compound; space group; system; functional; remark; result; observed
Cd5ZnS5Se; P2, monoclinic; As replacing S (As_S) (site 2 of 3), 1 out of 10; r2SCAN; doubtful: it includes the strain energy of another functional's geometry; energy of substitution 2.3 eV; -
Ti2Zn; -; slab cut parallel to the (001) plane, around 11 Å in thickness; PBEsol; -; density of states within about 0.2 eV of the Fermi energy 1.355 states/eV per atom; -
wurtzite mercury sulfide(10-10) slab; -; 7.2 Å thin film; PBEsol; -; electron affinity 4.9 eV; -
TiAlC2; R-3m; neutral Al-on-Ti antisite, 28-atom cell; PBE; -; "mean outward NN displacement Δr around the defect 0.005 Å; maximum displacement of a host atom from its unrelaxed position 0.023 Å"; -
Pt2S2TeSe; -; 2D sheet; PET-OMat-S (machine-learned potential); doubtful: the cell and its end members may not have kept one structure; mixing energy relative to isostructural PtSSe and PtSTe sheets -0.156 meV per atom; -
BaSrCd4P4; C2/m; neutral Cd vacancy (site 1 of 2), 30-atom cell; PBEsol; doubtful; "total spin magnetic moment of the cell 0.108 μB; largest local spin magnetic moment μ_spin 0.025 μB"; -
Sr2FeO4(0 0 1) slab; I4/mmm, tetragonal; 6.2 Å thin film; PBE; -; "nearest-neighbor distance averaged over all atoms 2.118 Å; slab thickness between the outermost nuclei 3.836 Å; shortest interatomic distance 1.918 Å"; -
delta-Pd2Al3; -; Cd replacing Al (Cd_Al) (6-fold site), 1 out of 18; PBE; -; energy of substitution 1.3 eV; -
2H-molybdenum ditelluride; -; 2D sheet, number of layers: 1; SCAN; -; electron affinity 3.7 eV; MoTe2 (P63/mmc): electron affinity 4.14 eV (film, 5.6 nm, UPS valence edge combined with the Tauc gap)
ordered Cd0.5Zn0.5Te; P3m1, trigonal; -; PBE; -; calculated lowest direct bandgap 0.615 eV; -
Nb2O5 (niobium pentoxide); Pmmn, orthorhombic; -; HSE06@PBE; -; calculated E_g 4.2 eV; Nb2O5 (Pbam): band gap 3.35 eV (powder, diffuse reflectance)
anatase-type tin dioxide; -; Ti replacing Sn (Ti_Sn), 1 out of 10; PBE; -; "calculated largest spacing between adjacent energy levels near the Fermi level 2.192 eV; calculated energy gap between occupied and unoccupied states 2.192 eV"; undoped SnO2 (P42/mnm): band gap 3.6 eV (300 K, optical)